DFT results

Compound  Symmetry  Case  Functional  Remark  Result  experiment
tetragonal RbKCaH₄  #107  neutral K vacancy defect, 35-atom cell  DSH  -  calculated maximum gap around the Fermi energy 4.421 eV; calculated energy of the lowest unoccupied state relative to the highest occupied state 1.256 eV; net spin magnetic moment per cell 1 μ_B; maximum local spin moment 0.357 μ_B  -
orthorhombic MgHg₂Te₃  #44  (010) slab, 13.8 Å film  HSE06  -  mean NN distance 2.788 Å; height difference between the highest and lowest nuclei in the film 11.88 Å; closest atom–atom distance 2.769 Å  -
orthorhombic TiCo  #63  -  PBEsol  -  formation energy per atom -0.42 eV per atom  TiCo (Pm-3m): formation enthalpy = -82.6 kJ/mol (298 K, direct synthesis calorimetry)
orthorhombic Ba₂SnBi₂  #71  -  r2SCAN  -  formation energy per atom -0.85 eV per atom  -
orthorhombic CoAsO₄  #30  -  r2SCAN+rVV10  -  calculated maximum gap around the Fermi energy 1.168 eV; calculated energy of the lowest unoccupied state relative to the highest occupied state 1.168 eV  -
orthorhombic MoReS₃Te  #31  two-dimensional structure, 1 layer  r2SCAN+D3(BJ)  -  formation energy per atom -0.46 eV per atom  -
orthorhombic SnGeSi₁₀  #25  Pb-for-Sn substitution, 1 in 4  HISS  -  calculated maximum gap around the Fermi energy 0.958 eV; calculated energy of the lowest unoccupied state relative to the highest occupied state 0.958 eV  -
monoclinic Ti₂Pd₃  #12  -  HISS  -  density of electronic states g(E) within roughly 0.4 eV on either side of the Fermi level 0.481 states/eV per atom  -
Sr2MgS3  P-3m1  neutral Sr vacancy, 24-atom cell  PBEsol  doubtful: the moment doesn't fit the electron count, so bands are partly filled on this k-mesh  net spin magnetic moment per cell 1.678 μ_B; maximum local spin moment 0.196 μ_B  -
HfNiGe  Pnma  -  r2SCAN  -  lattice constant a 6.490 Å; b-axis length 3.849 Å; lattice constant c 7.270 Å; crystallographic density Dx 11.33 g/cm³; mean NN distance 2.505 Å; closest atom–atom distance 2.398 Å  a = 6.5, b = 3.81, c = 7.29 Å (quoted from experiment, on the paper's own axes)
tetragonal Ta₄Mo  #87  (100) slab, 14.6 Å film  PBEsol  -  surface energy per unit area 3.09 J/m2  -
TiSn2S6  P-31m  -  LDA (VWN)  -  density of electronic states g(E) within roughly 0.4 eV on either side of the Fermi level 0.287 states/eV per atom  -